monoclinic GeO$_{2}$ (C2/m, No. 12) by r2SCAN50 -> calculated lowest direct band-gap energy E$_{dir}$ 8.140 eV; vs observed: GeO2 (rutile, P42/mnm): band gap = 4.68 eV
orthorhombic BaCa$_{2}$O$_{3}$ (Immm, No. 71) by DFT-HSE06 -> calculated lowest direct band-gap energy E$_{dir}$ 3.931 eV
rhombohedral ordered In$_{0.5}$Al$_{0.5}$N (R3m, No. 160) by evGW0@r2SCAN -> calculated lowest direct band-gap energy E$_{dir}$ 2.049 eV; vs observed: In0.5Al0.5N (alloy, wurtzite, P63mc): optical gap = 2.56 eV (film, sputtered on sapphire, degenerate n-type 10^20-10^21 cm-3, Burstein-Moss shifted)
monoclinic ordered Sc$_{0.5}$Ga$_{0.25}$Al$_{0.25}$N (P2/m, No. 10), +1% uniaxial strain along [100] by B3PW91 -> calculated lowest direct band-gap energy E$_{dir}$ 2.651 eV
monoclinic ordered Cd$_{0.25}$Zn$_{0.75}$Te (Pm, No. 6), on the lattice of MgZn3Te4 by PBEsol+U -> calculated lowest direct band-gap energy E$_{dir}$ 1.047 eV
orthorhombic GaO (Immm, No. 71), +1.5% biaxial strain in the (001) plane by DFT-HSE06 -> calculated lowest direct band-gap energy E$_{dir}$ 2.916 eV
tetragonal Ca$_{3}$PbS$_{4}$ (P4/mmm, No. 123), at 8 GPa by DFT-HSE06 -> calculated lowest direct band-gap energy E$_{dir}$ 1.448 eV
fluorite-type SrCl2 (Fm-3m), -0.8% uniaxial strain along [110] by evGW0@r2SCAN -> calculated lowest direct band-gap energy E$_{dir}$ 8.597 eV; vs observed: unstrained SrCl2 (Fm-3m): band gap = 7.5 eV (Cl K and L2)
rhombohedral GeTe, -2.4% biaxial strain in the (10-10) plane, other dimensions held by DFT-PBEsol (remark: doubtful: the gap is so narrow that the bands may be crossed or inverted) -> calculated lowest direct band-gap energy E$_{dir}$ 0.223 eV
cubic ordered Mg$_{0.5}$Zn$_{0.5}$TlF$_{3}$ (Fm-3m, No. 225) by DFT-HSE06 -> calculated lowest direct band-gap energy E$_{dir}$ 5.160 eV
Al5Sb3As2 (Cm) by HSEsol -> calculated lowest direct band-gap energy E$_{dir}$ 1.950 eV
rhombohedral AlPSZn (R3m, No. 160), +2% biaxial strain in the (10-10) plane by LAK -> calculated lowest direct band-gap energy E$_{dir}$ 2.872 eV
cubic Li$_{9}$NSe$_{3}$ (Pm-3m, No. 221), on the lattice of Li9NS3 by DSH -> calculated lowest direct band-gap energy E$_{dir}$ 3.856 eV
orthorhombic Se$_{2}$TeZn$_{3}$ (Imm2, No. 44), -3% biaxial strain in the (001) plane by MN15-L -> calculated lowest direct band-gap energy E$_{dir}$ 1.736 eV
monoclinic Bi$_{3}$S$_{3}$SbTe$_{3}$ (Pm, No. 6), -2.4% uniaxial strain along [010] by TASK -> calculated lowest direct band-gap energy E$_{dir}$ 1.094 eV
trigonal HfS$_{6}$Ti$_{2}$ (P-31m, No. 162) by r2SCAN+D3(BJ)+SOC -> calculated lowest direct band-gap energy E$_{dir}$ 0.970 eV